DFT results

GeLuScTiO6 [R3], Hf dopant on a Lu site (Hf_Lu), 1 in 4
functional: LDA
cell parameter a: 5.276 Å
unit-cell parameter c: 14.69 Å
mean dopant-site bond length (CN = 6): 2.097 Å
relative change in volume per atom: -0.720 %

Sn2SSe [P21/m], sheet, 1 layer
functional: HSE06@PBE
calculated minimum vertical band gap: 1.464 eV

ordered TiSnS3.5Se0.5 [P3m1], neutral Sn on the Ti site (Sn_Ti) (next to 6 S), 36-atom cell, from the pure elements
functional: LDA
remark: doubtful: it includes the strain energy of another functional's geometry
formation enthalpy: 3.23 eV

HfTiCN [I-4m2], neutral C vacancy (V_C) (next to 4 Hf and 2 Ti), 32-atom cell
functional: PBEsol
density of electronic states g(E) within roughly 0.4 eV on either side of the Fermi level: 0.329 states/eV per atom

cinnabar-type HgTe, In dopant on a Hg site (In_Hg), 1 in 12
functional: PBE
cell parameter a: 4.685 Å
unit-cell parameter c: 10.61 Å
mean dopant-site bond length (CN = 2): 2.883 Å
relative change in volume per atom: -2.264 %

Ru3LaB2 [P6/mmm]
functional: PBEsol
bulk modulus B: 229 GPa

Ta3CN2 [Amm2], (010) face, 13.7 Å film
functional: WC
density of electronic states g(E) within roughly 0.2 eV on either side of the Fermi level: 0.370 states/eV per atom

ordered PbS0.5Se0.5 [R-3m], (11-20) face, 8.6 Å film
functional: HSE06
ionization potential: 5.15 eV

chalcopyrite CuGaSe2 [I-42d], (110) surface, 6.0 Å film
functional: PBE
γ_surf: 0.30 J m-2

Sb2Se3 [Pnma]
functional: PET-MAD-S 1.6+D3(BJ) (machine-learned potential)
volume per atom: 27.9 A^3/atom
experiment: volume = 27.09 Å³/atom (diffraction)

MgZn5O6 [R3]
functional: LDA
cell parameter a: 5.547 Å
unit-cell parameter c: 15.45 Å

ZnCaSrN2 [Cmcm]
functional: PW91
remark: doubtful: it includes the strain energy of another functional's geometry
formation energy from the elements: -0.63 eV per atom

InGaPSb [R3m], (11-20) surface, 6.4 Å film
functional: PBE
mean nearest-neighbor separation: 2.537 Å
extent of the slab's atomic coordinates along the surface normal: 5.242 Å
shortest interatomic distance: 2.403 Å

ZrNiSi2 [Pmn21], (010) surface, 5.7 Å film
functional: MACE-MPA-0 (machine-learned potential)
γ_surf: 1.93 J m-2

GeBi4Te7 [P-3m1], I dopant on a Te site (I_Te) (site 2 of 4), 1 in 21
functional: r2SCAN+rVV10
remark: doubtful: it includes the strain energy of another functional's geometry
substitution energy: 0.16 eV

PtCoGeSi [P21]
functional: PBEsol
volume per atom: 13.3 A^3/atom

ordered InSe0.75S0.25 [Cm], free-standing 2D crystal, 1 layer
functional: PBE+D3(BJ)
electron band mass: 0.20 m_0

LaAgSb2 [P4/nmm], neutral La vacancy, 32-atom cell, from the pure elements
functional: PBEsol
formation enthalpy: 4.85 eV

AlIn2PAs2 [Cm]
functional: LDA
cell parameter a: 13.60 Å
lattice parameter b: 4.119 Å
unit-cell parameter c: 5.812 Å
calculated density: 4.928 g/cm^3
mean nearest-neighbor separation: 2.438 Å
β (conventional cell): 115.1 deg

Al3PAsSb [P3m1], (11-20) surface, 6.2 Å film
functional: LDA
EA: 5.13 eV

Co3YB2 [P6/mmm]
functional: LAK
density of electronic states g(E) within roughly 0.4 eV on either side of the Fermi level: 0.515 states/eV per atom

Cs2SiAs2 [Ibam]
functional: LDA
calculated largest E_g near the Fermi energy: 0.974 eV
calculated HOMO-LUMO energy gap ΔE_HL: 0.974 eV

Al6Ni2IrRu3 [P4mm], neutral Al on the Ni site (Al_Ni) (site 2 of 2), 24-atom cell, from the pure elements
functional: PET-OMat-S (machine-learned potential)
formation enthalpy: 1.19 eV

Mo3NbSe5Te3 [P3m1], As dopant on a Se site (As_Se) (site 4 of 5), 20% As
functional: rev-vdW-DF2
net spin magnetic moment per cell: 0.202 μ_B
largest on-site spin moment: 0.109 μ_B